Computed values

crystal  space group  case  theory  remark  result  experiment
rhombohedral Co5SbO8  R-3m  -  PBE+U  -  largest single-site spin moment (m_max) 2.700 Bohr magnetons  -
Na4Mn2O5  Fddd  -  PBE+U  -  largest single-site spin moment (m_max) 3.760 Bohr magnetons  -
rhombohedral Cs4CdMn3F12  R-3m  -  PBE+U  -  largest single-site spin moment (m_max) 4.660 Bohr magnetons  -
rhombohedral Ag2NiV3O8  R-3m  -  DFT-r2SCAN  -  largest single-site spin moment (m_max) 1.620 Bohr magnetons  -
tetragonal BaFe2PbO6  P4/mmm  under biaxial strain of -2.4% in the (001) plane  HSE03  -  largest single-site spin moment (m_max) 3.638 Bohr magnetons  -
tetragonal NaTmO2  I4_1/amd  (001)-plane biaxial strain: +3%, cell clamped out of plane  DFT-PBE  -  largest single-site spin moment (m_max) 1.808 Bohr magnetons; total energy per atom referenced to zero strain 19.16 meV/atom; ⟨σ∥⟩ (tension positive) 7.223 GPa  -
monoclinic WV3O8  C2/m  -  DFT-HSE06  -  largest single-site spin moment (m_max) 1.783 Bohr magnetons  -
Ca5Ni2Ag  I4/mcm  -  DFT-PBE  -  largest single-site spin moment (m_max) 0.000 Bohr magnetons  -
cubic TiTe  F-43m  -  DFT-PBE  doubtful  largest single-site spin moment (m_max) 1.340 Bohr magnetons  -
rhombohedral TiBiFe2O6  R3  P = 3 GPa  DFT-HSE06  not the ground state  largest single-site spin moment (m_max) 3.959 Bohr magnetons  -
triclinic NaMnO2  P-1  uniaxially strained by +0.5% along [001]  vdW-DF  -  largest single-site spin moment (m_max) 3.461 Bohr magnetons  unstrained NaMnO2 (P-1): ordered moment 2.92 μB (for Mn, neutron powder diffraction)
hexagonal GdYN2  P-6m2  P = 10 GPa  HSEsol  -  largest single-site spin moment (m_max) 6.849 Bohr magnetons  -
K2NiF4  I4/mmm  -  PBEsol+U  -  largest single-site spin moment (m_max) 1.847 Bohr magnetons  ordered moment 2 μB (K2NiF4 type, for Ni)
orthorhombic NiWO3F2  Cmcm  -  DFT-r2SCAN  -  largest single-site spin moment (m_max) 1.760 Bohr magnetons  -
tetragonal HfNi4Ge2  P4_2/mnm  -  DFT-PBE  -  largest single-site spin moment (m_max) 0.000 Bohr magnetons  -
ZrVF6  I4/mmm  -  DFT-HSE06  -  largest single-site spin moment (m_max) 2.211 Bohr magnetons  -